DFT results

1. Sr5CaAs4 (Immm): r2SCAN+rVV10 Sr 4d PDOS at E_F (states/eV/Sr atom) 0.004, Ca 3d PDOS at E_F (states/eV/Ca atom) 0.002, As 4s PDOS at E_F (states/eV/As atom) 0.001, As 4p PDOS at E_F (states/eV/As atom) 0.036
2. V2RuIr (Immm): r2SCAN modulus of the V atomic spin moment with SO coupling 0.72 Bohr magnetons
3. Mg6AgAu (No. 187): r2SCAN product of resistivity and electron mean free path along the least favourable axis 11.9 ×10⁻¹⁶ Ω m²
4. SrVSeO6 (No. 163): r2SCAN V 3d orbital occupancy per atom 2.9, centroid of the occupied V 3d PDOS (E_VBM = 0) -3.68 eV, Se 4p orbital occupancy per atom 1.4, centroid of the occupied Se 4p PDOS (E_VBM = 0) -7.81 eV, O 2p orbital occupancy per atom 4.8, centroid of the occupied O 2p PDOS (E_VBM = 0) -4.03 eV
5. BaNi4O8 (R-3m): r2SCAN+U shifted to the HSE06 gap computed absorption onset energy minus bandgap 0.32 eV, E_onset (direct absorption, α = 10/μm) 2.65 eV, absorption coefficient at 589 nm from direct transitions 1.2 per μm, maximum theoretical PV efficiency for a 0.5-micrometer-thick absorber (direct absorption only) 18.3 %
6. SrCu4Ga2 (I4/mcm): r2SCAN volume-normalised absorption cross-section of a small spherical particle in water over 400–700 nm 25 μm²/μm³, volume-normalised absorption cross-section of a small spherical particle in water over 700–1350 nm 4.6 μm²/μm³
7. C13H8CuF3N2Se (C2/m): r2SCAN+rVV10 first-neighbor distance r(H–C) 1.08 Å, first-neighbor distance r(N–C) 1.33 Å, first-neighbor distance r(C–F) 1.35 Å, closest C–C contact distance 1.36 Å, first-neighbor distance r(C–Se) 1.95 Å, first-neighbor distance r(N–Cu) 2.02 Å
8. NaHg2InS4 (No. 121): r2SCAN+rVV10 computed E_gap 0.97 eV
9. β-FeSe (No. 129): r2SCAN+rVV10 in-plane electron effective mass m*_ab 2.1 m_e, c-axis electron effective mass 3.7 m_e
10. HgTl2Pb2 (No. 139): r2SCAN V_zz(Tl) 1.33 ×10²¹ V/m², EFG asymmetry (Tl) 0.00, V_zz(Pb) -10.5 ×10²¹ V/m², EFG asymmetry (Pb) 0.00
11. BaScBi2 (No. 12): r2SCAN+rVV10 magnitude of the Sc quadrupole coupling constant 8.34 MHz, highest-frequency Sc NQR line 1.69 MHz
12. Y3Fe4B4C3 (No. 139): r2SCAN product of resistivity and electron mean free path along the least favourable axis 209 ×10⁻¹⁶ Ω m²
13. TiTe (I41md): r2SCAN volume per atom 21.2 Å³/atom [experiment: TiTe (P63/mmc): volume = 20.34 Å³/atom (diffraction)]
14. Y2Ag2Au (No. 139): r2SCAN Y 4d PDOS at E_F (states/eV/Y atom) 0.77, Ag 4d PDOS at E_F (states/eV/Ag atom) 0.026, Au 5d PDOS at E_F (states/eV/Au atom) 0.11
15. YRh4CuSn2 (R-3m): r2SCAN Y 4d orbital occupancy per atom 2.1, centroid of the occupied Y 4d PDOS (E_F = 0) -3.25 eV, Rh 4d orbital occupancy per atom 8.5, centroid of the occupied Rh 4d PDOS (E_F = 0) -2.66 eV, Cu 3d orbital occupancy per atom 9.7, centroid of the occupied Cu 3d PDOS (E_F = 0) -2.51 eV
16. Pr3SbO7 (No. 63): r2SCAN C44 64.2 GPa, C55 99.0 GPa, C66 76.1 GPa
17. Cu2ZnGaTe4 (No. 121): r2SCAN+rVV10 bulk modulus B 58 GPa
18. Ba3Sn2P4 (No. 14): HSE06 computed minimum direct band gap 1.43 eV, computed band gap in the presence of spin-orbit coupling 1.34 eV, computed min. direct gap (incl. SOC) 1.43 eV
19. C18H17N3OS (No. 2): r2SCAN+rVV10 E_form -0.07 eV per atom
20. Cu3MgFe2O8 (No. 166): r2SCAN+U density of electronic states at ε_F 0.24 per eV per atom
21. NH4Li(NH3)4PNH2S3·NH3 (No. 2): r2SCAN+rVV10 C11 28.0 GPa, C12 7.2 GPa, C13 10.6 GPa, C22 22.7 GPa, C23 10.1 GPa, C33 32.9 GPa
22. Co4Ni7Rh (No. 2): r2SCAN volume per atom 10.9 Å³/atom
23. C28H18Cl6 (P-1): r2SCAN+rVV10 conduction-band density-of-states effective mass 5.8 m_e, conduction-band effective DOS at 300 K 3.5e+20 cm^-3, energy of the next conduction band above the lowest one 0.02 eV, effective mass of holes 4.7 m_e, hole DOS effective mass 7.9 m_e, effective density of states for holes at T = 300 K 5.6e+20 cm^-3
24. La2Sc2Ga2O (I4/mmm): r2SCAN ⟨ε_2^inter⟩ (800–2500 nm) 31
25. Mg2Ir5B2P (No. 127): r2SCAN product of resistivity and electron mean free path along the least favourable axis 25.8 ×10⁻¹⁶ Ω m²
26. NaH6TeO6F (No. 146): r2SCAN+rVV10 shear modulus μ 21.6 GPa, elastic modulus 55.3 GPa, negative ratio of transverse to axial strain 0.28, theoretical density 3.31 g/cm³, bulk modulus 40.6 GPa, universal anisotropy index (5G_V/G_R + K_V/K_R − 6) 0.73
27. Nb2CoAl3 (No. 194): r2SCAN V_zz(Nb) -0.63 ×10²¹ V/m², EFG asymmetry (Nb) 0.00, magnitude of the Nb quadrupole coupling constant 4.85 MHz, highest-frequency Nb NQR line 0.808 MHz, V_zz(Co) -3.12 ×10²¹ V/m², EFG asymmetry (Co) 0.00
28. BiSI (No. 11): r2SCAN+rVV10 first-neighbor distance r(Bi–S) 2.66 Å, first-neighbor distance r(Bi–I) 3.22 Å
29. In2Rh3O8 (No. 12): HSE06 size of the largest magnetic moment inside any rhodium atomic sphere 0.27 Bohr magnetons, size of the largest magnetic moment inside any oxygen atomic sphere 0.13 Bohr magnetons
30. C10H9N3OS (No. 2): r2SCAN+rVV10 first-neighbor distance r(C–S) 1.67 Å
31. SrBi3O4I3 (No. 107): HSE06 computed minimum direct band gap 0.86 eV, computed band gap in the presence of spin-orbit coupling 0.37 eV, computed min. direct gap (incl. SOC) 0.37 eV
32. RbSb(SO4)2 (No. 155): r2SCAN conduction-band density-of-states effective mass 13 m_e, conduction-band effective DOS at 300 K 1.2e+21 cm^-3, energy of the next conduction band above the lowest one 0.00 eV, effective mass of holes 13 m_e, hole DOS effective mass 25 m_e, effective density of states for holes at T = 300 K 3.1e+21 cm^-3